Simulation summary

MgAl2O4 (Cmcm) | DD-RSH-CAM | calculated largest energy gap near the Fermi level 9.391 eV | calculated gap between the highest occupied and lowest unoccupied levels 9.391 eV
Sc2S3 (Fddd), Sn substituting for S (site 1 of 2), 1 in 24 | DFT-r2SCAN | calculated largest energy gap near the Fermi level 0.710 eV | calculated gap between the highest occupied and lowest unoccupied levels 0.118 eV; vs experiment: undoped Sc2S3 (Fddd): band gap = 2.8 eV
LuCuO3 (Pnma), S atom occupying an O lattice site (next to 2 Cu), 1/24 substitution | DFT-r2SCAN | calculated largest energy gap near the Fermi level 0.404 eV | calculated gap between the highest occupied and lowest unoccupied levels 0.404 eV
cobalt arsenide sulfide (P2_13), Se atom occupying an As lattice site, 1/8 substitution | DFT (LDA) | calculated largest energy gap near the Fermi level 0.717 eV | calculated gap between the highest occupied and lowest unoccupied levels 0.000 eV; vs experiment: undoped CoAsS (cobaltite, Pca21): band gap = 0.75 eV (298 K)
rhombohedral beta-CuCNS | HISS | calculated largest energy gap near the Fermi level 4.060 eV | calculated gap between the highest occupied and lowest unoccupied levels 4.060 eV; vs experiment: optical gap = 3.6 eV (β, p-type, absorption edge at 345 nm, diffuse reflectance)
Ga4AlN3P2 (C2), In atom occupying a Ga lattice site (4-fold site), 1/12 substitution | DFT-PBEsol | calculated largest energy gap near the Fermi level 1.203 eV | calculated gap between the highest occupied and lowest unoccupied levels 1.203 eV
KAuHgS2 (P-1) | DFT-r2SCAN | calculated largest energy gap near the Fermi level 1.913 eV | calculated gap between the highest occupied and lowest unoccupied levels 1.913 eV
KNa2Ag3P2 (R-3m), Cd atom occupying an Ag lattice site, 1/12 substitution | DFT-HSE06 | calculated largest energy gap near the Fermi level 0.978 eV | calculated gap between the highest occupied and lowest unoccupied levels 0.000 eV
alpha-gallium mononitride | HISS | calculated largest energy gap near the Fermi level 4.048 eV | calculated gap between the highest occupied and lowest unoccupied levels 4.048 eV; vs experiment: band gap = 3.42 eV (wurtzite, 300 K)
chalcopyrite silver aluminium diselenide, Cd atom occupying an Ag lattice site, 1/10 substitution | SOGGA | calculated largest energy gap near the Fermi level 0.954 eV | calculated gap between the highest occupied and lowest unoccupied levels 0.000 eV; vs experiment: undoped AgAlSe2 (I-42d): band gap = 2.55 eV
hexagonal perovskite Ba5Nb4O15, Cd atom occupying a Nb lattice site (3-fold site), 1/4 substitution | revM06 (remark: doubtful: the moment doesn't fit the electron count, so bands are partly filled on this k-mesh) | calculated largest energy gap near the Fermi level 2.641 eV | calculated gap between the highest occupied and lowest unoccupied levels 0.000 eV | total magnetization of the cell 1.222 μB | maximum spin magnetic moment on a single atom 0.380 μB; vs experiment: Ba5Nb4O15 (P-3m1): optical gap = 3.91 eV (at an unstated temperature, from the onset of diffuse reflectance, on a powder)
KMg4Sb3 (P4/mmm), neutral Sb monovacancy (8-fold site), 32 atoms/cell | DFT-HSE06 (remark: doubtful) | calculated largest energy gap near the Fermi level 0.486 eV | total magnetization of the cell 0.500 μB | maximum spin magnetic moment on a single atom 0.007 μB
LiNbO3-type ZnTiO3 (R3c), Ag substituting for Zn, 25% Ag | DFT-HSE06 | calculated largest energy gap near the Fermi level 2.898 eV | calculated gap between the highest occupied and lowest unoccupied levels 0.094 eV | total magnetization of the cell 1 μB | maximum spin magnetic moment on a single atom 0.407 μB; vs experiment: undoped ZnTiO3 (R-3): band gap = 3.06 eV
MgCdSi2P4 (I-4), Zn atom occupying a Cd lattice site, 1/4 substitution | r²SCAN0 | calculated largest energy gap near the Fermi level 2.868 eV | calculated gap between the highest occupied and lowest unoccupied levels 2.868 eV
Sn2PtS3Se3 (P3m1), P atom occupying a Se lattice site (site 1 of 3), 1/12 substitution | HSE06+D3(BJ) (remark: doubtful) | calculated largest energy gap near the Fermi level 0.600 eV
Cu2Al2SeTe3 (C2) | DFT-HSE06 | calculated largest energy gap near the Fermi level 2.053 eV | calculated gap between the highest occupied and lowest unoccupied levels 2.053 eV